compound  symmetry  system  functional  remark  result  experiment
Ti2Co6B  Fm-3m, cubic  -  r²SCAN  -  lattice parameter a 7.296 Å; mass per unit volume 7.870 g/cm3; average nearest-neighbour interatomic distance 2.061 Å  -
CaAuAs  P-6m2, hexagonal  -  r²SCAN  -  lattice parameter a 4.362 Å; cell length c 4.148 Å; mass per unit volume 7.580 g/cm3; average nearest-neighbour interatomic distance 2.766 Å; minimum first-shell distance around Au 2.518 Å; distance from Au to its farthest first-shell neighbor 2.518 Å  -
C20Br14N4  P-1, triclinic  at 3 GPa  HSE06+D3  -  lattice parameter a 8.229 Å; cell parameter along the b axis 8.318 Å; cell length c 10.92 Å; mass per unit volume 3.658 g/cm3; average nearest-neighbour interatomic distance 1.544 Å  -
ordered MoOI0.5Cl3.5  P1, triclinic  at 2 GPa  r2SCAN+rVV10  -  lattice parameter a 6.057 Å; cell parameter along the b axis 6.241 Å; cell length c 7.820 Å; mass per unit volume 3.776 g/cm3; average nearest-neighbour interatomic distance 2.128 Å; minimum first-shell distance around Cl 2.285 Å  -
AlSiO3  P-31m, trigonal  +2% strain applied along the [1-100] axis  HSE  -  lattice parameter a 4.773 Å; cell length c 5.566 Å; mass per unit volume 3.156 g/cm3; average nearest-neighbour interatomic distance 1.707 Å; minimum first-shell distance around Si 1.659 Å; distance from Si to its farthest first-shell neighbor 1.666 Å  -
SrCa5Te6  C2/m, monoclinic  -  r²SCAN  -  lattice parameter a 7.894 Å; cell parameter along the b axis 13.67 Å; cell length c 7.893 Å; mass per unit volume 4.356 g/cm3; average nearest-neighbour interatomic distance 3.185 Å; angle β between the conventional lattice vectors a and c 109.5 degrees  -
Ba5Bi2O2  P4/mmm, tetragonal  -  r²SCAN  -  lattice parameter a 5.391 Å; cell length c 10.66 Å; mass per unit volume 6.091 g/cm3; average nearest-neighbour interatomic distance 2.888 Å  -
ordered Si0.5Ge0.375Sn0.125  Pmm2, orthorhombic  (010) biaxial strain, ε = +4.5%  r²SCAN  -  lattice parameter a 4.182 Å; cell parameter along the b axis 7.893 Å; cell length c 5.909 Å; mass per unit volume 3.822 g/cm3; average nearest-neighbour interatomic distance 2.460 Å; minimum first-shell distance around Sn 2.607 Å  -
chlorogermane (GeH3Cl)  Cmc2_1, orthorhombic  at 1 GPa  HSE06+D3  -  lattice parameter a 6.905 Å; cell parameter along the b axis 5.386 Å; cell length c 8.129 Å; mass per unit volume 2.441 g/cm3; average nearest-neighbour interatomic distance 1.650 Å; minimum first-shell distance around Ge 1.512 Å  -
C6H18N8O6S2  P-1, triclinic  (001) biaxial strain, ε = -3.6%  HSE06+D3  -  lattice parameter a 6.748 Å; cell parameter along the b axis 6.905 Å; cell length c 7.938 Å; mass per unit volume 1.729 g/cm3; average nearest-neighbour interatomic distance 1.108 Å; minimum first-shell distance around N 1.012 Å  -
Gd3RuO7  Cmcm, orthorhombic  (010) biaxial strain, ε = -1.5%  GGA-PBEsol  -  lattice parameter a 10.41 Å; cell parameter along the b axis 7.347 Å; cell length c 7.266 Å; mass per unit volume 8.184 g/cm3; average nearest-neighbour interatomic distance 2.074 Å; minimum first-shell distance around O 1.933 Å  Gd3RuO7 (Cmcm): a = 10.643, b = 7.345, c = 7.38 Å (diffraction, on the paper's own axes)
Fe13Sn3  Pm-3m, cubic  -  GGA-PBEsol  -  lattice parameter a 5.853 Å; mass per unit volume 8.961 g/cm3; average nearest-neighbour interatomic distance 2.467 Å  -
epsilon-Cu3Sn  Pmmn, orthorhombic  -  r²SCAN  -  lattice parameter a 4.287 Å; cell parameter along the b axis 5.485 Å; cell length c 4.786 Å; mass per unit volume 9.129 g/cm3; average nearest-neighbour interatomic distance 2.612 Å  a = 4.32, b = 5.49, c = 4.74 Å (diffraction, on the paper's own axes), density 8.9 g/cm³ (orthorhombic Cu3Ti type)
Ti8Al4CN3  P-3m1  -2% uniaxial strain along [1-100]  r²SCAN  -  lattice parameter a 2.957 Å; cell length c 27.41 Å; mass per unit volume 4.309 g/cm3; average nearest-neighbour interatomic distance 2.255 Å; minimum first-shell distance around Al 2.820 Å; distance from Al to its farthest first-shell neighbor 3.009 Å  -
C24H16N2  P2_1/c, monoclinic  -  r2SCAN+D3(BJ)  -  lattice parameter a 17.20 Å; cell parameter along the b axis 6.182 Å; cell length c 7.248 Å; mass per unit volume 1.442 g/cm3; average nearest-neighbour interatomic distance 1.151 Å; angle β between the conventional lattice vectors a and c 96.34 degrees  -
niobium dioxide (NbO2)  I4_1/a, tetragonal  -  r²SCAN  -  lattice parameter a 9.686 Å; cell length c 5.992 Å; mass per unit volume 5.904 g/cm3; average nearest-neighbour interatomic distance 1.952 Å; shortest Nb nearest-neighbor distance 1.924 Å  NbO2 (tetragonal, I41/a): density 5.9 g/cm³ (theoretical density)
ordered Ta1.5Nb0.5WAg  Pmm2, orthorhombic  at 6 GPa  r²SCAN  -  lattice parameter a 3.268 Å; cell parameter along the b axis 6.533 Å; cell length c 6.302 Å; mass per unit volume 15.05 g/cm3; average nearest-neighbour interatomic distance 2.766 Å; minimum first-shell distance around W 2.737 Å  -
TiRu4NiAl2  R-3m  -  r²SCAN  -  lattice parameter a 4.219 Å; cell length c 20.60 Å; mass per unit volume 8.858 g/cm3; average nearest-neighbour interatomic distance 2.532 Å  -
Pt9LiAg2  P-3m1  -1.6% biaxial strain in the (0001) plane  r²SCAN  -  lattice parameter a 5.472 Å; cell length c 6.934 Å; mass per unit volume 18.27 g/cm3; average nearest-neighbour interatomic distance 2.722 Å; minimum first-shell distance around Pt 2.707 Å; distance from Pt to its farthest first-shell neighbor 2.869 Å  -
Bi2AlS4I  C2/m  -1% biaxial strain in the (001) plane  r²SCAN  -  lattice parameter a 12.03 Å; cell parameter along the b axis 3.793 Å; cell length c 10.28 Å; mass per unit volume 5.554 g/cm3; average nearest-neighbour interatomic distance 2.604 Å; minimum first-shell distance around S 2.368 Å  -
MnGe2  P4/mmm, tetragonal  spin polarisation off  GGA-PBEsol  -  lattice parameter a 2.852 Å; cell length c 5.320 Å; mass per unit volume 7.684 g/cm3; average nearest-neighbour interatomic distance 2.469 Å  -
4H-germanium  -  +3% strain applied along the [0001] axis  r²SCAN  -  lattice parameter a 3.992 Å; cell length c 13.54 Å; mass per unit volume 5.164 g/cm3; average nearest-neighbour interatomic distance 2.464 Å; minimum first-shell distance around Ge 2.464 Å; distance from Ge to its farthest first-shell neighbor 2.525 Å  unstrained Ge (4-layer polytype, P63/mmc): a = 3.99, c = 13.107 Å (powder X-ray diffraction refinement); unstrained Ge (diamond cubic, Fd-3m): density 5.35 g/cm³ (given as specific gravity)
Ca3Cu3Ga6Sn2Si  C2, monoclinic  at 9 GPa  r²SCAN  -  lattice parameter a 5.715 Å; cell parameter along the b axis 10.65 Å; cell length c 9.129 Å; mass per unit volume 6.246 g/cm3; average nearest-neighbour interatomic distance 2.556 Å; minimum first-shell distance around Ga 2.365 Å  -
Ge2Bi2S5  P-3m1, trigonal  (0001) biaxial strain, ε = +1.2%  r2SCAN+rVV10  -  lattice parameter a 3.971 Å; cell length c 15.47 Å; mass per unit volume 5.687 g/cm3; average nearest-neighbour interatomic distance 2.725 Å; minimum first-shell distance around Ge 2.729 Å; distance from Ge to its farthest first-shell neighbor 2.741 Å  -
Sr2Zn3Al  P-6m2, hexagonal  (11-20) biaxial strain, ε = +2%  r²SCAN  -  lattice parameter a 4.598 Å; cell length c 8.744 Å; mass per unit volume 4.198 g/cm3; average nearest-neighbour interatomic distance 2.873 Å; minimum first-shell distance around Zn 2.616 Å; distance from Zn to its farthest first-shell neighbor 2.671 Å  -
NbSn2S5Se  P3m1  -  r2SCAN+rVV10  -  lattice parameter a 3.592 Å; cell length c 17.93 Å; mass per unit volume 4.720 g/cm3; average nearest-neighbour interatomic distance 2.552 Å  -
In3GaSe4  R3m  -  HSE06+D3  -  lattice parameter a 3.953 Å; cell length c 50.95 Å; mass per unit volume 5.274 g/cm3; average nearest-neighbour interatomic distance 2.596 Å; minimum first-shell distance around In 2.620 Å; distance from In to its farthest first-shell neighbor 2.783 Å  -
Mo2IrO6  P-3m1, trigonal  at 5 GPa  r²SCAN  not the ground state  lattice parameter a 3.496 Å; cell length c 8.308 Å; mass per unit volume 9.065 g/cm3; average nearest-neighbour interatomic distance 2.089 Å; minimum first-shell distance around Mo 2.103 Å; distance from Mo to its farthest first-shell neighbor 2.136 Å  -
W4ReMo3Sn4  Amm2, orthorhombic  (100) biaxial strain, ε = -0.75%  r²SCAN  -  lattice parameter a 4.520 Å; cell parameter along the b axis 4.465 Å; cell length c 21.83 Å; mass per unit volume 12.70 g/cm3; average nearest-neighbour interatomic distance 2.717 Å; minimum first-shell distance around Re 2.648 Å  -
Ga2Al4P3Sb3  P-4m2, tetragonal  -  HSE  -  lattice parameter a 4.102 Å; cell length c 17.48 Å; mass per unit volume 3.984 g/cm3; average nearest-neighbour interatomic distance 2.471 Å; minimum first-shell distance around Ga 2.433 Å; distance from Ga to its farthest first-shell neighbor 2.604 Å  -
Fe3Co3Ni2  Immm, orthorhombic  -  GGA-PBEsol  -  lattice parameter a 2.960 Å; cell parameter along the b axis 3.826 Å; cell length c 15.31 Å; mass per unit volume 8.841 g/cm3; average nearest-neighbour interatomic distance 2.395 Å  -
Co4AgCu  Amm2, orthorhombic  -  r²SCAN  -  lattice parameter a 4.136 Å; cell parameter along the b axis 7.817 Å; cell length c 4.491 Å; mass per unit volume 9.314 g/cm3; average nearest-neighbour interatomic distance 2.491 Å  -